Simulation summary

Q: What does r2SCAN+rVV10 give for a (103)-oriented surface of tetragonal Zn₂Pt₂Cs (I4/mmm, #139)?
A: The surface energy is 0.60 J/m².

Experiment gives CeSrN2 (R-3m) a volume of 17.00 Å³/atom (diffraction).
Q: What does hybrid DFT (HSE06) give for rhombohedral CeSrN₂ (R-3m, #166)?
A: The volume is 16.8 Å³ per atom.

When AlAs (F-43m) is measured, the ionisation energy is 6 eV and the electron affinity is 3.5 eV (300 K).
Task: estimate the HSE06, with the vacuum from r2SCAN+rVV10 result for the (10-10) surface of wurtzite AlAs (P63mc).
Answer: ionisation energy by HSE06 5.73 eV and electron affinity by HSE06 at the most stable face 3.33 eV

Task: estimate the hybrid DFT (HSE06) result for three-coordinated O vacancy next to the Mg dopant in HfO₂ (Δμ(O) = −4.5 eV) (remark: Fermi level 2 eV below the conduction edge).
Answer: formation energy 2.04 eV

Q: What does DFT (r2SCAN) give for Gd3Sc3Pd2Pt (P-62m)?
A: The magnetic moment is 2.68 μB per atom.

Q: What does DFT (r2SCAN) give for TiMo2Si6 (C222)?
A: The volume is 13.5 Å³ per atom.

Q: What does DFT (r2SCAN) give for a (10-17)-oriented surface of rhombohedral Rh₂Al₂ZnO₇ (R3m, #160) (remark: may be polar)?
A: The surface energy is 1.88 J/m².

Q: What does VASP (PBEsol, Makov-Payne) give for ZrO₂ with an O_3c vacancy next to two Ti atoms (Δμ(O) = −4 eV)?
A: The depth of the first electron is 1.09 eV, the relaxation energy of the first electron is 0.639 eV, the optical depth of the first electron is 1.73 eV, the correlation energy U is 0.479 eV and the binding energy is 0.918 eV.